In experiments on RuSi (P213), the band gap is 0.26 eV (electrical transport). B20 RuSi was studied in QSGW, where its minimum direct band gap (QSGW) equals 0.53 eV.
rhombohedral InGeSe [R-3m] was studied in QSGW, where its minimum direct band gap (QSGW) equals 1.16 eV.